crystal  space group  theory  remark  result  lab value
Ag2GeSiTe4  Fmm2  PBEsol  without LO-TO splitting  highest-frequency Γ mode without LO–TO splitting 348 cm⁻¹  -
Al1 Bi1 Cl6  P312, No. 149  HSE06+D3  -  crystallographic density Dx 3.289 g/cc; average nearest-neighbor distance ⟨dNN⟩ 2.381 Å; lattice parameter a 6.537 Å; cell parameter along the c axis 6.120 Å; avg. NN distance at the Al site (6 neighbors) 2.334 Å  -
Ba2 Ge1  Fm-3m, No. 225  HSE06  -  average volume per atom 43.1 Å³/atom  Ba2 Ge1 (Pnma): volume 38.42 Å³/atom (diffraction)
Mn2 S3 Sn2 Te1  Pm, No. 6  r2SCAN  -  mh* (harmonic average over directions) 0.540 m_0; highest spin moment of any atom 4.225 Bohr magnetons  -
Mg6 S4 Se1 Te1  Cm, No. 8  r2SCAN  -  electron effective mass m* 0.25 m_0  -
AgHg2InTe3Se  Cm  r2SCAN  -  ω_max(Γ) of the simulation cell 187.8 cm⁻¹; mixing energy relative to AgHg2InSe4 and AgHg2InTe4 in the I-42m structure 5.671 meV/atom  -
Ga1 N4 Sc1 Y2  Pmmm, No. 47  PET-MAD-S 1.6 (machine-learned potential)  -  Hill-averaged shear modulus GH 112.4 GPa; aggregate Young's modulus Y (VRH) 276.0 GPa; νH 0.228; polycrystalline longitudinal elastic wave velocity vl 7.515 km s⁻¹; polycrystalline shear wave velocity 4.463 km s⁻¹; elastic-constant Debye temperature TD 628.7 K  -
Cr1 Rh4  I4/m, No. 87  r2SCAN  -  density of states within about 0.2 eV of the Fermi energy 0.950 states/eV per atom; spin polarisation of the electronic states near the Fermi level 24.54 %; highest spin moment of any atom 2.852 Bohr magnetons  -